Formula, Space group, System, experimental value, Theory, Result
AlAs3Sr3, "Cmce, no. 64", "neutral vacant Al site (Va_Al), Al-rich", -, DFT-r2SCAN, ΔE_f 3.33 eV
BaO6Ta2, "Pbam, no. 55", carriers: electrons, -, DFT-HSE06, "minimum direct CB1–CB2 splitting near the conduction band bottom (HSE06, SOC neglected, up to 5 eV) 0.17 eV"
GeS4Zn2, "I-4, no. 82", -, -, DFT-r2SCAN, ionisation energy of a hydrogen-like donor 51.4 meV; orbit radius of a donor electron in the hydrogenic model 16.0 Å; ε_static (point-charge screening) 8.8
Al2Gd3Ni6, "Im-3m, no. 229", -, -, DFT-r2SCAN, highest magnetic moment on any atom 7.10 Bohr magnetons; saturation magnetization 1.48 T; absolute DOS spin polarization at E_F 32 %; ferromagnetic stabilization energy relative to the lowest competing magnetic order 9 meV per magnetic atom
BaCu2O2, I41/amd, -, -, TASK, calculated difference between the minimum direct gap and the fundamental gap with the TASK functional 0.00 eV
KP3Si2, "C2/c, no. 15", substitutional Sc on the Si site (Sc_Si), -, "r2SCAN, against HSE06's band edges", "donor depth below E_c 1.02 eV; acceptor CTL w.r.t. VBM 0.66 eV; min(E_T − E_V, E_C − E_T) for the deepest defect level 0.66 eV"
F7IXe (103) surface, "I4/m, no. 87", -, -, r2SCAN+rVV10, E_surf 0.20 J m-2
RbRu2S2, I4/mmm, -, -, r2SCAN+rVV10, density 5.86 g/cm³; ΔE vs. competing phases 19 meV atom⁻¹; energy of cohesion 4.76 eV per atom; electronic density of states at the Fermi level N(E_F) 0.26 per eV per atom
Ca2Rh3Ge5, Ibam, (211) surface, -, DFT-r2SCAN, E_surf 1.05 J m-2
Fe2Ge2NTh2, "C2/m, no. 12", -, -, DFT-r2SCAN, density 9.78 g/cm³; ΔE vs. competing phases 121 meV atom⁻¹; energy of cohesion 5.55 eV per atom; electronic density of states at the Fermi level N(E_F) 0.48 per eV per atom
NdNiRu (011) surface, "Imma, no. 74", -, -, DFT-r2SCAN, ΔE_ads of undissociated H2S at the r²SCAN level -1.20 eV
C3Ga2V5, "R-3m, no. 166", "neutral vacant Ga site (Va_Ga), Ga-rich", -, DFT-PBEsol, ΔE_f 2.43 eV
CuHg2GaS4, I-4, -, -, DFT-r2SCAN, high-frequency dielectric constant ε_∞ (r2SCAN) 10.82
SnTe2 (0001) surface, "P-3m1, no. 164", -, -, vdW-DF3-opt2, work function Φ 5.20 eV
Cu3SbS4, P-43m, -, -, DFT-r2SCAN, B_0 77 GPa
Al2Ca3O6, "I4/mmm, no. 139", -, Al2Ca3O6 (Pa-3): formation enthalpy -3.355 eV/atom (298 K), DFT-HSE06, E_f -3.06 eV per atom
F72In12NP11, "P-3m1, no. 164", -, -, DFT-r2SCAN, E_f -2.44 eV per atom
GeSe3Si, "P2_1/c, no. 14", -, -, vdW-DF3-opt2, E_f -0.31 eV per atom
FeO, "Immm, no. 71", -, "FeO (wüstite, Fm-3m): formation enthalpy -272 kJ/mol (298.15 K, actual composition about Fe0.95O)", r2SCAN+U, E_f -1.41 eV per atom
Pd5Ge, C2/m, (20-3) surface, -, RPBE, work function Φ 4.72 eV
F11PaSr2, "Ibam, no. 72", -, -, DFT-HSE06, calculated direct gap E_g^dir 3.85 eV
AgInS4Zn2 (102) surface, "I-4, no. 82", -, -, r2SCAN+rVV10, E_surf 0.63 J m-2
Ag8AsIn8Se8Te7, "C2, no. 5", -, -, HSEsol, net magnetization 0.00 μB/atom
Fe6Ge5Li, "R-3m, no. 166", -, "Fe6Ge5Li (monoclinic, C2/m): density 7.16 g/cm³ (directly measured, not X-ray density)", DFT-r2SCAN, density 7.28 g/cm³; ΔE vs. competing phases 0 meV atom⁻¹; energy of cohesion 4.18 eV per atom; electronic density of states at the Fermi level N(E_F) 0.41 per eV per atom
Ba3O5Sc2Se, "P4/mmm, no. 123", -, -, DFT-r2SCAN, E_f -3.26 eV per atom
Bi3NbO9Ti (112) surface, "P2_1, no. 4", -, -, DFT-r2SCAN, E_surf 0.84 J m-2
B2O6SrTi, "R-3, no. 148", -, -, DFT-r2SCAN, G-modulus 54 GPa; elastic modulus 141 GPa
NbNpO4, "C2/c, no. 15", -, -, DFT-r2SCAN, lowest optical phonon frequency at Γ 94 1/cm
Ta6TiW5, "Immm, no. 71", -, -, DFT-r2SCAN, G-modulus 84 GPa; elastic modulus 225 GPa
ZrNBr, Pmmn, -, -, r2SCAN+rVV10, G-modulus 30 GPa; elastic modulus 73 GPa
BeCaO2, "P2_12_12_1, no. 19", -, -, DFT-HSE06, net magnetization 0.00 μB/atom
CsNdZnTe3, Cmcm, -, "volume 36.83 Å³/atom (153 K, diffraction)", DFT-HSE06, atomic volume 38.9 Å³ per atom